DFT results

(110) TiSnS₄ surface [Imma], t_film = 10.0 Å; DFT-LDA; conduction band minimum below the vacuum level 5.60 eV
CdPb3O4 [P4mm], sheet, 2 layers; HSE06@PBE (remark: doubtful); conduction band minimum below the vacuum level 2.60 eV
PbHgTe₂ [R3m], ultrathin sheet, thickness of 3 layers; PW91 (remark: doubtful); conduction band minimum below the vacuum level 4.72 eV
(10-10) 2H-gallium monophosphide surface, t_film = 6.6 Å; HSE06@PBE; conduction band minimum below the vacuum level 3.53 eV [expt.: GaP (zincblende, F-43m): electron affinity 3.8 eV (298 K)]
(100) SnSiO₄ surface [Pmn2₁], t_film = 4.4 Å; TPSS; conduction band minimum below the vacuum level 6.70 eV
orthorhombic germanium(II) selenide, ultrathin sheet, 1 layer thick; PBE0@PBE; conduction band minimum below the vacuum level 2.86 eV [expt.: GeSe (Pnma): electron affinity 4.27 eV (ionisation energy less the band gap)]
rhombohedral boron nitride, ultrathin sheet, thickness of 2 layers; vdW-DF-C09 (remark: doubtful); conduction band minimum below the vacuum level 1.61 eV [expt.: BN (cubic, F-43m): electron affinity -0.3 eV]
(110) chalcopyrite silver gallium ditelluride surface, t_film = 11.1 Å; HSE; conduction band minimum below the vacuum level 3.66 eV
MgCdCl4 [C2/m], sheet, 2 layers; PBE+D3(BJ); conduction band minimum below the vacuum level 3.77 eV
(11-20) SrAuBi surface [P6₃/mmc], t_film = 9.8 Å; PW91; conduction band minimum below the vacuum level 3.54 eV
(010) distrontium copper trioxide surface [Immm], t_film = 8.0 Å; GGA-PBEsol; conduction band minimum below the vacuum level 2.72 eV
BiSbTe₃ [C2/m], ultrathin sheet, thickness of 2 layers; r2SCAN+D4; conduction band minimum below the vacuum level 4.27 eV